Simulation summary

According to PBEsol, Zn substituting for Au in CrPd9Au2 (P4/mmm) (1 in 4) (remark: not the ground state) has a substitution energy E_sub of -1.04 eV.
At the HSE12s level, the point defect I_Se (site 6 of 8) in monoclinic HfZrTa₂Se₈ (Cm) (1 out of 16) shows an average DOS within approximately ±0.4 eV of the Fermi level of 0.287 states/eV per atom.
At the r²SCAN level, the (1 0 0) tetragonal CaCo₂P₂ surface (P4/nmm) (3.8 Å thin film) shows an average DOS within approximately ±0.2 eV of the Fermi level of 0.538 states/eV per atom, a spin polarization near EF of -50.17 % and a largest on-site spin moment of 1.505 μB.
According to PBEsol, Zr4Zn6Al3Sn3 (Fmmm) has a formation energy from the elements of -0.41 eV atom⁻¹.
According to LDA, the point defect Nᵢ× in trigonal Zr₅TiN₆ (P3̄m1) (36-atom supercell, referenced to the pure elements) (remark: doubtful: it includes the strain energy of another functional's geometry) has an E_f of 1.79 eV.
According to vdW-DF3-opt2, the point defect Cu_Pt (site 2 of 3) in tetragonal Sr₂Pt₄Zn₃Al (P4̄m2) (doped with 25% copper) has an average DOS within approximately ±0.4 eV of the Fermi level of 0.417 states/eV per atom.
According to r²SCAN, trigonal SrCa₂P₂ (P3̄m1) has an a of 4.706 Å, a c of 7.493 Å, a mass density of 2.655 g/cc, an average nearest-neighbour interatomic distance of 2.924 Å and an average nearest-neighbor distance around Sr (CN = 6) of 3.280 Å.
According to r²SCAN, the (0 0 1) monoclinic Mg₂GaAl₂ surface (P2/m) (13.8 Å thin film) has an average nearest-neighbour interatomic distance of 2.806 Å, a film thickness t from the outermost nuclear positions of 12.47 Å and a min. internuclear distance of 2.681 Å.
At the BEEF-vdW level, the (1 1 0) cubic Hf₂RuRh surface (Fm3̄m) (9.1 Å thin film) (remark: doubtful: it includes the strain energy of another functional's geometry) shows a surface energy of 1.85 J/m2.
At the r²SCAN-L level, the point defect Cu_Ge in trigonal Sc₃CoGa₃Ge₂ (P31m) (1 out of 6) shows an average DOS within approximately ±0.4 eV of the Fermi level of 0.336 states/eV per atom.
At the r²SCAN level, the point defect V_Sb× (next to 3 Al and 1 Ga) in rhombohedral Ga₄Al₃Sb₇ (R3) (28-atom supercell) shows an average outward displacement of the defect's nearest neighbors of -0.275 Å and a maximum host-atom displacement of 0.538 Å.
According to PBEsol+DMFT, tetragonal Mn₂NiGe (P4/mmm) has a largest lasting magnetic moment of any d shell in the paramagnetic regime of 3.135 μB and a maximum instantaneous local moment of a d shell of 3.387 μB.
At the r²SCAN level, Mn2ZnO6 (P-31m) shows a net magnetic moment μ of 0.44 μB per atom.
As measured, CuInSe2 (chalcopyrite, I-42d) has a band gap of 1.04 eV (single crystal, 300 K, spectroscopic ellipsometry). According to HSE06+D3(BJ), monoclinic copper indium selenide (C2) has a calculated E_gap of 0.95 eV.
According to HSE12s, the (0 0 1) α-BaCu₂Se₂ surface (5.3 Å thin film) (remark: doubtful: it includes the strain energy of another functional's geometry) has a surface energy of 0.66 J/m2.
At the MACE-MPA-0 (machine-learned potential) level, tetragonal NbRh₅In₄ (P4/mmm) shows a stiffness matrix element C44 of 73.23 GPa, a polycrystalline Poisson's ratio ν (Hill average) of 0.350, an aggregate compressional wave velocity VP of 4.518 km/s, an aggregate shear-wave velocity VS of 2.172 km/s and a Debye temperature derived from elastic moduli of 283.5 K.